r2SCAN+D4 gives LiLa2CuO2S2 [P-4m2] (+1.6% biaxial strain in the (100) plane, other dimensions held) (remark: without LO-TO splitting) a highest optical phonon frequency at Γ of 480 1/cm.
SevenNet-l3i5 (machine-learned potential) predicts that scheelite-type calcium tungstate (-1.5% uniaxial strain along [001]) (remark: without LO-TO splitting) has a highest optical phonon frequency at Γ of 851 1/cm. As measured, unstrained CaWO4 (scheelite, I41/a) has a highest zone-centre phonon of 912 cm⁻¹ (quoted from earlier observation).
DFT (r2SCAN) gives PtSiGe [Pmn21] (remark: without LO-TO splitting) a highest optical phonon frequency at Γ of 392 1/cm.
hybrid DFT (HSE06) predicts that MgLu3N [Pm-3m] (remark: without LO-TO splitting) has a highest optical phonon frequency at Γ of 336 1/cm.